Calculated properties

According to rVV10, B2 CoAl in Pm-3m has an elastic tensor component C33 of 301 GPa, an elastic tensor component C44 of 142 GPa and an elastic tensor component C66 of 142 GPa. At the HSEsol level, tetragonal Ba2TbNbO6 in I4/m shows a heat of formation of -3.29 eV per atom. At the r²SCAN0 level, β-GaS in P63/mmc (on the r2SCAN+rVV10 structure) shows a computed bandgap of 3.19 eV. Experimentally, it has a band gap of 2.59 eV (beta polytype, hexagonal, 77 K). At the BLYP level, NaH3Se2O6 in P21/c shows a cell parameter a of 5.947 Å, a b lattice parameter of 5.353 Å, a lattice constant c of 11.863 Å and an angle between the a and c axes of 117.62 degrees. At the hybrid DFT (HSE06) level, orthorhombic Mg3(BO3)2 in Pnnm shows a total (electronic + ionic) dielectric constant of 7.3. Experimentally, it has a static permittivity of 7.2 (ceramic, at 16 GHz). According to PBE+D3, matlockite-type BiOI has a cell parameter a of 4.000 Å and a lattice constant c of 9.142 Å. In experiments on BiOI (P4/nmm), a = 3.984, c = 9.128 Å (tetragonal). According to RPBE, C14 Laves phase NbFe2 in P63/mmc has a heat of formation of -0.13 eV per atom. Measurements on it find a formation enthalpy of -14.7 kcal/mol (298 K). At the DFT (PBEsol) level, tetragonal CsO2 in I4/mmm shows a heat of formation of -0.92 eV per atom. In experiments on it, the formation enthalpy is -68.4 kcal/mol (298 K). According to DFT (r2SCAN), double perovskite La2MgTiO6 (crystal structure from r2SCAN with D4 dispersion) has a high-frequency dielectric constant of 4.81. According to PBE0, AuCu3-type YPd3 has a net magnetization of 0.00 μ_B/atom. According to RPBE, monoclinic Na2ZnGe2S6 in Cc (remark: it relaxed far from the starting structure) has a mean atomic volume of 26.2 Å³/atom. When it is measured, the volume is 22.68 Å³/atom (293 K, diffraction). At the HISS level, pyrite-type MnSe2 (single point on the r2SCAN geometry) shows a computed direct gap E_g^dir of 2.31 eV. At the HSE06+D3 level, tetragonal MgTa2O6 in P4_2/mnm shows a high-frequency dielectric constant of 4.36. According to r²SCAN+U, franklinite (ZnFe2O4) has an elastic tensor component C33 of 255 GPa, an elastic tensor component C44 of 94.9 GPa and an elastic tensor component C66 of 94.9 GPa. Experimentally, it has a C44 of 75.9 GPa (single crystal, 0 K, ultrasound velocity). At the BLYP level, triclinic Ba2B10O17 in P-1 (remark: it relaxed far from the starting structure) shows a heat of formation of -2.69 eV per atom. At the HSE06+D3 level, cubic Cs2SnBr6 shows a computed bandgap of 2.46 eV. At the DFT (LDA) level, cubic Ru2VSi in Fm-3m shows a heat of formation of -0.58 eV per atom. According to r²SCANh, FeTe2O5Br in P21/c has a μ_spin(Fe) of 3.93 μ_B. As measured, FeTe2O5Br (P21/c) has an ordered moment of 4.02 μB (single crystal, for Fe, amplitude of incommensurate modulated moment, combined 1.8 K and 5 K data, neutron diffraction). At the PBEsol, harmonic, on the crystal relaxed again in that level, TmPO4 in I41/amd (remark: without LO-TO splitting) shows a highest Γ-point phonon frequency of 1048 cm⁻¹. When TmPO4 (I41/amd) is measured, the highest zone-centre phonon is 1065 cm⁻¹ (single crystal, 295 K, polarised Raman scattering). According to DFT (r2SCAN), hexagonal CeNi2Al3 in P6/mmm has an energy required to separate the solid into free neutral atoms of 4.62 eV per atom. According to hybrid DFT (HSE06), Be3Mn4Si3O12S in P-43n has an elastic tensor component C33 of 175 GPa, an elastic tensor component C44 of 56.4 GPa and an elastic tensor component C66 of 56.4 GPa. At the PBE0 level, NaAl11O17 in P63/mmc shows an elastic tensor component C33 of 276 GPa, an elastic tensor component C44 of 41.6 GPa and an elastic tensor component C66 of 105 GPa. Measurements on it find a C33 of 230 GPa (beta alumina, single crystal, optical interferometry), a C44 of 45 GPa (beta alumina, single crystal, optical interferometry) and a C66 of 108 GPa (beta alumina, single crystal, optical interferometry). According to DFT (r2SCAN), pyrite-type NiSe2 in Pa-3 (remark: in its own antiferromagnetic order) has a net magnetization of 0.00 μ_B/atom. According to DFT (r2SCAN), chalcopyrite CdGeP2 in I-42d has a cell parameter a of 5.762 Å and a lattice constant c of 10.842 Å. Experiment gives CdGeP2 (I-42d) a = 5.741, c = 10.775 Å (chalcopyrite, 298 K). According to DFT (r2SCAN), rock-salt RbF has an energy required to separate the solid into free neutral atoms of 3.68 eV per atom. In the lab, it shows a cohesive energy of 3.8 eV per atom (NaCl structure). According to PBE+D3, trigonal Rb3Sb2Br9 in P-3m1 has a heat of formation of -1.16 eV per atom. At the BLYP level, CuCrO2 in R-3m shows a mean atomic volume of 11.5 Å³/atom. In the lab, CuCrO2 (R-3m) shows a volume of 10.91 Å³/atom (diffraction). At the DFT (PBE) level, trigonal SrBi2O6 in P-31m shows a cell parameter a of 5.638 Å and a lattice constant c of 5.439 Å. In the lab, SrBi2O6 (P-31m) shows a = 5.541, c = 5.34 Å (diffraction). At the MS2 level, monoclinic H3PO4 in P2_1/c shows a mean atomic volume of 10.6 Å³/atom. Measurements on it find a volume of 8.67 Å³/atom (295 K, diffraction). At the MS2 level, 1T-ZrS2 shows a mean atomic volume of 24.3 Å³/atom. According to DFT (PBEsol), palmierite-type Sr3(PO4)2 has an elastic tensor component C33 of 198 GPa, an elastic tensor component C44 of 45.0 GPa and an elastic tensor component C66 of 44.3 GPa. According to DFT (LDA), rhombohedral Sr3Cr2O8 in R-3m has a net magnetization of 0.15 μ_B/atom. Experimentally, Sr3Cr2O8 (monoclinic, orbitally ordered, C2/c) has a saturation moment per atom of 0.1515 μB (single crystal, in a saturating field, 1.5 K, pulsed high-field magnetisation).